Calculated properties

We ran DFT-HSE06 on N substituting for C (next to 1 C) in YC2 (space group C2/m) (1 in 16) and found that its density of electronic states g(E) within roughly 0.4 eV on either side of the Fermi level is 0.110 states/eV per atom. When Sc substituting for Al (12-fold site) in Fe5Al8 (space group I-43m) (1 in 16) is calculated with DFT-PBEsol, the density of electronic states g(E) within roughly 0.4 eV on either side of the Fermi level is 0.618 states/eV per atom, the spin polarization near the Fermi level is -46.75 %, the net magnetic moment of the simulation cell (spin only) is 14.42 μ_B and the largest local spin magnetic moment μ_spin is 1.791 μ_B. When Zn substituting for Co (Zn_Co) in Ta-Nb-Co compound TaNbCo (space group No. 69) (1 of 12 replaced) is calculated with DFT-HSE06, the density of electronic states g(E) within roughly 0.4 eV on either side of the Fermi level is 0.665 states/eV per atom. When Nb substituting for V (site 2 of 2) in V3Mo8 (space group C2/m) (1 in 9) is calculated with SOGGA11, the density of electronic states g(E) within roughly 0.4 eV on either side of the Fermi level is 0.599 states/eV per atom. When a neutral interstitial O atom (O_i) in lanthanum silver silicide La2AgSi3 (space group No. 187) (24-site supercell) is calculated with DFT-HSE06, the density of electronic states g(E) within roughly 0.4 eV on either side of the Fermi level is 0.364 states/eV per atom. When Hf substituting for Zr (Hf_Zr) in zirconium titanium vanadium carbide Zr2Ti3VC6 (space group No. 123) (1 of 8 replaced) is calculated with DFT-PBEsol, the density of electronic states g(E) within roughly 0.4 eV on either side of the Fermi level is 0.281 states/eV per atom. When the barium calcium tantalum oxide Ba2CaTaO6 (space group No. 12) is calculated with TM, the density of electronic states g(E) within roughly 0.4 eV on either side of the Fermi level is 0.867 states/eV per atom. We ran DFT-HSE06 on a neutral B vacancy (V_B) (8-fold site) in titanium aluminum boride Ti3AlB4 (space group No. 47) (32-site supercell) and found that its density of electronic states g(E) within roughly 0.4 eV on either side of the Fermi level is 0.281 states/eV per atom. We ran DFT-HSE06 on Pd substituting for Pt (Pd_Pt) in Sr-Mg-Hf-Pt compound SrMgHfPt2 (space group No. 119) (1 of 10 replaced) and found that its density of electronic states g(E) within roughly 0.4 eV on either side of the Fermi level is 0.507 states/eV per atom. We ran r2SCAN+D3(BJ)+SOC on neutral Pt on the Ir site (Pt_Ir) in calcium iridium platinum silicide CaIrPtSi2 (space group No. 129) (30-site supercell) and found that its density of electronic states g(E) within roughly 0.4 eV on either side of the Fermi level is 0.336 states/eV per atom. When Al substituting for Ga (Al_Ga) in calcium gallium phosphide Ca4GaP (space group No. 123) (x_Al = 12.5%) is calculated with r2SCAN+SOC, the density of electronic states g(E) within roughly 0.4 eV on either side of the Fermi level is 0.409 states/eV per atom. When the barium nickel oxide Ba2NiO4 (space group No. 139) is calculated with DFT-PBEsol, the density of electronic states g(E) within roughly 0.4 eV on either side of the Fermi level is 0.989 states/eV per atom. We ran DFT-PBEsol on the yttrium copper silicide YCu2Si2 (space group No. 69) and found that its density of electronic states g(E) within roughly 0.4 eV on either side of the Fermi level is 0.226 states/eV per atom, its GH is 79.57 GPa, its E_VRH is 198.1 GPa, its ν (Hill average) is 0.245, its longitudinal wave velocity of the polycrystalline aggregate is 6.304 km/s and its transverse acoustic velocity vT in polycrystalline form is 3.664 km/s. When the W-Pd compound WPd7 (space group No. 139) is calculated with TM, the density of electronic states g(E) within roughly 0.4 eV on either side of the Fermi level is 0.839 states/eV per atom. When a neutral native Sb interstitial (Sb_i) in Sb3Se2 (space group No. 166) (35-site supercell) is calculated with HSE06+D3(BJ), the density of electronic states g(E) within roughly 0.4 eV on either side of the Fermi level is 0.310 states/eV per atom. We ran HSE12s on the Sc-Cu-In compound ScCu9In2 (space group No. 12) and found that its density of electronic states g(E) within roughly 0.4 eV on either side of the Fermi level is 0.398 states/eV per atom. We ran DFT-r2SCAN on the Ru-Cu-Al compound Ru3CuAl4 (space group No. 47) and found that its density of electronic states g(E) within roughly 0.4 eV on either side of the Fermi level is 0.276 states/eV per atom. When Hf substituting for Zr (Hf_Zr) in CrB-type ZrAl (1 of 12 replaced) is calculated with r2SCAN+SOC, the density of electronic states g(E) within roughly 0.4 eV on either side of the Fermi level is 0.703 states/eV per atom. When Zn substituting for Mg (Zn_Mg) in Mg-La-Au-Sn compound Mg2La3Au3Sn (space group No. 38) (1 of 8 replaced) is calculated with DFT-PBEsol, the density of electronic states g(E) within roughly 0.4 eV on either side of the Fermi level is 0.643 states/eV per atom. When Hf2Zr7 (space group P-62m) is calculated with rVV10, the density of electronic states g(E) within roughly 0.4 eV on either side of the Fermi level is 1.164 states/eV per atom. We ran optB88-vdW on a neutral Ru vacancy (next to 1 Al and 7 Ti) in Ti5Ru6Al (space group Immm) (24-atom cell) and found that its density of electronic states g(E) within roughly 0.4 eV on either side of the Fermi level is 0.483 states/eV per atom. We ran HSE12s on a neutral interstitial O atom (O_i) in V-Rh-Cu compound V6RhCu (space group No. 200) (32-site supercell) and found that its density of electronic states g(E) within roughly 0.4 eV on either side of the Fermi level is 0.722 states/eV per atom. When Au substituting for Sn (Au_Sn) in Cu-Sn compound Cu3Sn (space group No. 194) (1 of 6 replaced) is calculated with DFT-r2SCAN, the density of electronic states g(E) within roughly 0.4 eV on either side of the Fermi level is 0.280 states/eV per atom. When Sn substituting for Mg (Sn_Mg) (next to 4 Mg and 4 Zr) in Mg-Zr-Rh compound Mg2ZrRh (space group No. 216) (1 of 16 replaced) is calculated with DFT-r2SCAN, the density of electronic states g(E) within roughly 0.4 eV on either side of the Fermi level is 0.727 states/eV per atom. When Fe substituting for vanadium (Fe_V) (6-fold site) in V-Ni compound V7Ni6 (space group No. 166) (1 of 28 replaced) is calculated with DFT-r2SCAN, the density of electronic states g(E) within roughly 0.4 eV on either side of the Fermi level is 1.169 states/eV per atom. When a neutral native Ba interstitial (Ba_i) in Ba-Au compound Ba2Au (space group No. 139) (27-site supercell) is calculated with r2SCAN+D3(BJ)-ATM+SOC, the density of electronic states g(E) within roughly 0.4 eV on either side of the Fermi level is 0.898 states/eV per atom. We ran HSEsol on EuPt2 (space group Fd-3m) and found that its density of electronic states g(E) within roughly 0.4 eV on either side of the Fermi level is 0.486 states/eV per atom, its spin polarization near the Fermi level is 19.39 % and its largest local spin magnetic moment μ_spin is 7.009 μ_B. Measurements on it find an ordered moment of 7 μB (single crystal, for Eu, magnetization). When a neutral Ta vacancy (next to 4 Au, 4 Nb and 6 Ta) in Ta3Nb2Au (space group P4/mmm) (24-atom cell) is calculated with DFT-HSE06, the density of electronic states g(E) within roughly 0.4 eV on either side of the Fermi level is 0.791 states/eV per atom. When Bi substituting for Nb (Bi_Nb) (site 2 of 2) in ordered NbWS2.5Te1.5 (space group No. 156) (1 of 6 replaced) is calculated with r2SCAN+D3(BJ), the density of electronic states g(E) within roughly 0.4 eV on either side of the Fermi level is 0.447 states/eV per atom. We ran DFT (LDA) on the titanium zinc nitride Ti3ZnN (space group No. 166) and found that its density of electronic states g(E) within roughly 0.4 eV on either side of the Fermi level is 0.720 states/eV per atom. When Sb substituting for Sn (Sb_Sn) (next to 11 Ag and 1 Sn) in Ag-Sn compound Ag8Sn3 (space group No. 12) (1 of 9 replaced) is calculated with DFT-PBEsol, the density of electronic states g(E) within roughly 0.4 eV on either side of the Fermi level is 0.314 states/eV per atom. We ran HSEsol on a neutral Ru-on-Mo antisite in Nb2MoRu (space group P4/mmm) (32-atom cell) and found that its density of electronic states g(E) within roughly 0.4 eV on either side of the Fermi level is 0.371 states/eV per atom.